DFT results

Crystal & Symmetry & System & Theory & Result & experiment \\
\hline
ScN & I4/mmm, No. 139 & Ge_N, biaxial ε_∥ = -3% on (001), 12.5% Ge & PBE & lattice constant a 3.094 Å; lattice constant c 4.834 Å; mean distance from the doped site to its 6 nearest neighbours 2.389 Å; change in volume per atom 5.052 % & - \\
SbSBr & Pnma, No. 62 & - & PBE+D3(BJ) & lattice constant a 8.178 Å; lattice constant b 3.930 Å; lattice constant c 9.730 Å & a = 8.26, b = 3.97, c = 9.79 Å (diffraction, on the paper's own axes) \\
cubic Mg2Ge & - & - & PBEsol & lattice constant a 6.363 Å & a = 6.38 Å (antifluorite, 298 K) \\
TiSn3S3Se5 & P3m1, No. 156 & Sb_Sn (site 1 of 3), 1-in-9 replacement & PBE+D3(BJ) & lattice constant a 3.707 Å; lattice constant c 23.62 Å; mean distance from the doped site to its 6 nearest neighbours 2.692 Å; change in volume per atom 0.301 % & - \\
GeS2 & Ibam & In substituting for Ge, under -2.4% of biaxial strain in the (001) plane, 1 in 12 & rVV10 & lattice constant a 5.658 Å; lattice constant b 8.782 Å; lattice constant c 6.050 Å; mean distance from the doped site to its 4 nearest neighbours 2.516 Å; change in volume per atom 1.491 % & - \\
SnHf3O8 & P3m1, No. 156 & - & LDA & lattice constant a 6.271 Å; lattice constant c 10.23 Å & - \\
BaZn2As2 & - & thin (101)-oriented layer, ~12 Å thick, indexed on the ordered crystal's axes & PBEsol & lattice constant a 4.082 Å; lattice constant b 13.94 Å; mean distance to the nearest neighbour 2.661 Å; height between the outermost atoms 10.68 Å & - \\
Ga3AlN4 & Pm, No. 6 & - & PBEsol & lattice constant a 5.144 Å; lattice constant b 3.166 Å; lattice constant c 5.480 Å; density 5.436 g/cm³; mean distance to the nearest neighbour 1.919 Å; β of the conventional cell 90.04 ° & - \\